{"compound": "MgZnSi2O6", "space_group": "Cm, #8", "method": "LDA", "volume [Å³ per atom]": 10}
{"compound": "cubic TiC", "system": "at 7.5 GPa", "method": "AM05", "remark": "without LO-TO splitting", "highest zone-center phonon [cm⁻¹]": 571}
{"compound": "Na2Cr3TaO8", "space_group": "R-3m, #166", "method": "r2SCAN", "magnetic moment [μB per atom]": 0.6}
{"compound": "Na2Mg2CSe", "space_group": "Pmm2", "method": "PBE+D3", "density of states within about 0.2 eV of the Fermi level [states/eV per atom]": 0.066}
{"compound": "PtPN3", "space_group": "Amm2, #38", "method": "LDA", "remark": "doubtful: it relaxed to a cell whose proportions differ from the given one's by over 8%", "formation energy [eV per atom]": 0.0}
{"compound": "Ni2Au2In3Sn3", "space_group": "P3m1", "system": "+1.6% biaxial strain in the (10-10) plane", "method": "SevenNet-l3i5 (machine-learned potential)", "volume [Å³ per atom]": 22}
{"compound": "ordered Sc0.6Al0.4N", "space_group": "C2/m, #12", "system": "+3% biaxial strain parallel to (100)", "method": "PET-OMAD-S (machine-learned potential)", "volume [Å³ per atom]": 11}
{"compound": "orthorhombic BaI2", "space_group": "Pnma, #62", "method": "PBE", "volume [Å³ per atom]": 44, "experiment": "volume 42.18 Å³/atom (diffraction)"}